Computed values

Formula	Space group	Case	measured	Theory	Result
ZnAl2O4 spinel	Fd-3m, no. 227	-	volume = 9.44 Å³/atom (diffraction)	r2SCAN+rVV10	volume 9.4 Å^3/atom
Zn3P2S8	P-4n2, no. 118	r2SCAN-optimized structure	band gap = 3.12 eV (optical)	HSE06 with spin-orbit coupling	theoretical E_g (direct) 3.46 eV